Y2Te3 (Fddd, No. 70)
functional: r2SCAN+rVV10
magnetic moment per atom: 0.00 Bohr magnetons per atom

Ac2ThO4I2 (I4/mmm, No. 139)
functional: r2SCAN+rVV10
volume per atom: 23.4 Å3/atom

LaMnNi2 (Fm-3m, No. 225)
functional: DFT (r2SCAN)
volume per atom: 17.8 Å3/atom

Cu5HgS4 (C2, No. 5), spin-restricted
functional: DFT (r2SCAN)
volume per atom: 17.4 Å3/atom

K2SrMgSb2 (Pmc21)
functional: HSEsol
volume per atom: 33.0 Å3/atom

LiHoSe2 (R-3m, No. 166)
functional: DFT (r2SCAN)
enthalpy of formation: -1.96 eV atom⁻¹

Fe3Pd (R-3m)
functional: DFT (r2SCAN)
enthalpy of formation: 0.00 eV atom⁻¹

ScTi4Si3 (Cmcm, No. 63)
functional: DFT (PBE)
enthalpy of formation: -0.77 eV atom⁻¹

CrOF (Pmn2_1, No. 31)
functional: r2SCAN+rVV10
magnetic moment per atom: 0.00 Bohr magnetons per atom

Ba2MnReO6 (R-3m)
functional: DFT (r2SCAN)
largest atom-resolved magnetic moment: 4.05 μ_B
μ_0M_s: 0.17 T
magnitude of the spin polarisation P at the Fermi energy: 100 %
energy of the lowest non-ferromagnetic order relative to the ferromagnetic state: 27 meV per magnetic atom
experimental value: Ba2MnReO6 (Fm-3m): saturation moment per atom = 0.391 μB

LiAlS2 (I-42d, No. 122)
functional: r2SCANh
magnetic moment per atom: 0.00 Bohr magnetons per atom

PtAl2I8 (C2/m)
functional: r2SCAN+rVV10
volume per atom: 39.6 Å3/atom